We ran r2SCAN meta-GGA on ScInAl2N4 (No. 12) and found that its lattice constant a is 10.22 Å, its lattice constant b is 3.063 Å, its lattice constant c is 5.260 Å, its density is 5.524 g/cm³, its mean distance to the nearest neighbour is 2.110 Å and its β of the conventional cell is 99.81 °. We ran r2SCAN meta-GGA on BeZn3Te4 (I-42m) (+1% biaxial strain in the (001) plane) and found that its lattice constant a is 6.062 Å, its lattice constant c is 11.86 Å, its density is 5.455 g/cm³, its mean distance to the nearest neighbour is 2.542 Å, its shortest distance from Te to its first shell of neighbours is 2.477 Å and its longest distance from Te to its first shell of neighbours is 2.666 Å. We ran r2SCAN+D3(BJ) on GeGaAsS (No. 156) and found that its lattice constant a is 3.699 Å, its lattice constant c is 7.753 Å, its density is 4.507 g/cm³ and its mean distance to the nearest neighbour is 2.389 Å. We ran r2SCAN meta-GGA on Ti2TaMoNb2C6 (No. 5) (-1% biaxial strain parallel to (001)) and found that its lattice constant a is 5.341 Å, its lattice constant b is 9.259 Å, its lattice constant c is 5.420 Å, its density is 8.269 g/cm³, its mean distance to the nearest neighbour is 2.174 Å and its shortest distance from Ti to its first shell of neighbours is 2.162 Å. We ran r2SCAN meta-GGA on Sr3SSe2 (P-3m1) and found that its lattice constant a is 4.384 Å, its lattice constant c is 10.75 Å, its density is 4.204 g/cm³ and its mean distance to the nearest neighbour is 3.090 Å. We ran r2SCAN meta-GGA on Sr2ZnO2Br2 (No. 12) and found that its lattice constant a is 11.50 Å, its lattice constant b is 4.016 Å, its lattice constant c is 7.864 Å, its density is 4.669 g/cm³, its mean distance to the nearest neighbour is 2.365 Å and its β of the conventional cell is 122.1 °. We ran HSE06 hybrid DFT on In2Ga2PAs3 (No. 156) (at 4 GPa) and found that its lattice constant a is 4.039 Å, its lattice constant c is 13.41 Å, its density is 5.478 g/cm³, its mean distance to the nearest neighbour is 2.452 Å, its shortest distance from As to its first shell of neighbours is 2.416 Å and its longest distance from As to its first shell of neighbours is 2.593 Å. We ran r2SCAN meta-GGA on MgZn4Se3Te2 (No. 8) (-2% biaxial strain parallel to (001)) and found that its lattice constant a is 13.55 Å, its lattice constant b is 4.099 Å, its lattice constant c is 10.28 Å, its density is 5.121 g/cm³, its mean distance to the nearest neighbour is 2.487 Å and its shortest distance from Zn to its first shell of neighbours is 2.433 Å. We ran DFT (PBEsol) on EuAgSF (No. 129) and found that its lattice constant a is 3.963 Å, its lattice constant c is 8.913 Å, its density is 7.375 g/cm³ and its mean distance to the nearest neighbour is 2.573 Å. When Ta2Si3C5 (No. 156) is calculated with r2SCAN meta-GGA, the lattice constant a is 3.185 Å, the lattice constant c is 13.54 Å, the density is 7.067 g/cm³, the mean distance to the nearest neighbour is 1.940 Å, the shortest distance from Si to its first shell of neighbours is 1.896 Å and the longest distance from Si to its first shell of neighbours is 1.974 Å. We ran r2SCAN meta-GGA on Sc2MnRu2Sn (No. 164) and found that its lattice constant a is 4.575 Å, its lattice constant c is 5.534 Å, its density is 7.708 g/cm³ and its mean distance to the nearest neighbour is 2.746 Å. We ran r2SCAN meta-GGA on In3Al2AsSb4 (R3m) (-1% biaxial strain in the (0001) plane) and found that its lattice constant a is 4.422 Å, its lattice constant c is 54.95 Å, its density is 5.141 g/cm³, its mean distance to the nearest neighbour is 2.673 Å, its shortest distance from In to its first shell of neighbours is 2.687 Å and its longest distance from In to its first shell of neighbours is 2.829 Å. In experiments on Zn2SiO4 (willemite, R-3), the density is 3.9 g/cm³. When Zn2SiO4 (P-3m1) is calculated with r2SCAN meta-GGA, the lattice constant a is 5.956 Å, the lattice constant c is 4.842 Å, the density is 4.975 g/cm³ and the mean distance to the nearest neighbour is 1.774 Å. When AuGaSe2 (No. 12) is calculated with DFT (PBEsol), the lattice constant a is 6.565 Å, the lattice constant b is 3.791 Å, the lattice constant c is 7.814 Å, the density is 7.551 g/cm³, the mean distance to the nearest neighbour is 2.439 Å and the mean distance from Ga to its 6 nearest neighbours is 2.576 Å. When Ti6HfNb2In3 (No. 65) (+2.4% biaxial strain parallel to (001)) is calculated with r2SCAN meta-GGA, the lattice constant a is 4.895 Å, the lattice constant b is 14.63 Å, the lattice constant c is 6.383 Å, the density is 7.234 g/cm³, the mean distance to the nearest neighbour is 2.859 Å and the shortest distance from Ti to its first shell of neighbours is 2.810 Å. When Cs2HgClBr3 (No. 71) is calculated with r2SCAN meta-GGA, the lattice constant a is 5.522 Å, the lattice constant b is 5.613 Å, the lattice constant c is 17.55 Å, the density is 4.526 g/cm³ and the mean distance to the nearest neighbour is 3.011 Å. As measured, unstrained BaZnO2 (P3121) has a = 5.927, c = 6.707 Å (diffraction). We ran r2SCAN meta-GGA on BaZnO2 (P3121) (-1.2% uniaxial strain along [0001]) and found that its lattice constant a is 5.903 Å, its lattice constant c is 6.648 Å, its density is 5.828 g/cm³, its mean distance to the nearest neighbour is 2.105 Å, its shortest distance from Zn to its first shell of neighbours is 1.919 Å and its longest distance from Zn to its first shell of neighbours is 2.020 Å. When MgCdCu4O6 (Pmm2) is calculated with DFT (PBEsol), the lattice constant a is 3.986 Å, the lattice constant b is 9.703 Å and the density is 6.270 g/cm³. Measurements on AlBiO3 (perovskite, R3c) find a density of 8.201 g/cm³ (from unit-cell volume). When AlBiO3 (C2/m) is calculated with HSE06 hybrid DFT, the lattice constant a is 9.667 Å, the lattice constant b is 3.890 Å, the lattice constant c is 6.566 Å, the density is 7.726 g/cm³, the mean distance to the nearest neighbour is 1.924 Å and the β of the conventional cell is 98.68 °. When Ti3Mo2Pt (No. 123) (at 4 GPa) is calculated with r2SCAN meta-GGA, the lattice constant a is 3.154 Å, the lattice constant c is 9.253 Å, the density is 9.573 g/cm³, the mean distance to the nearest neighbour is 2.698 Å, the shortest distance from Ti to its first shell of neighbours is 2.685 Å and the longest distance from Ti to its first shell of neighbours is 3.154 Å. When Si5GeSn4 (No. 119) (at 2 GPa) is calculated with HSE06 hybrid DFT, the lattice constant a is 4.147 Å, the lattice constant c is 29.33 Å, the density is 4.529 g/cm³, the mean distance to the nearest neighbour is 2.529 Å, the shortest distance from Si to its first shell of neighbours is 2.450 Å and the longest distance from Si to its first shell of neighbours is 2.566 Å. In the lab, unstrained RuIn3 (P42/mnm) shows a = 7.003, c = 7.247 Å (diffraction). When RuIn3 (P42/mnm) (+2.4% uniaxial strain along [110]) is calculated with r2SCAN meta-GGA, the lattice constant a is 7.099 Å, the lattice constant c is 7.210 Å, the density is 8.147 g/cm³, the mean distance to the nearest neighbour is 2.680 Å, the shortest distance from In to its first shell of neighbours is 2.655 Å and the longest distance from In to its first shell of neighbours is 2.788 Å. When CaZnOS (P63mc) is measured, a = 3.757 Å (hexagonal) and the density is 3.66 g/cm³ (hexagonal, calculated from lattice parameters). When CaZnOS (No. 186) is calculated with r2SCAN meta-GGA, the lattice constant a is 3.750 Å, the lattice constant c is 11.33 Å, the density is 3.694 g/cm³, the mean distance to the nearest neighbour is 2.106 Å, the shortest distance from O to its first shell of neighbours is 1.897 Å and the longest distance from O to its first shell of neighbours is 1.897 Å. When Cd3ZnSe4 (No. 38) is calculated with HSE06 hybrid DFT, the lattice constant a is 4.258 Å, the lattice constant b is 8.535 Å, the lattice constant c is 12.09 Å, the density is 5.431 g/cm³, the mean distance to the nearest neighbour is 2.567 Å and the shortest distance from Se to its first shell of neighbours is 2.497 Å.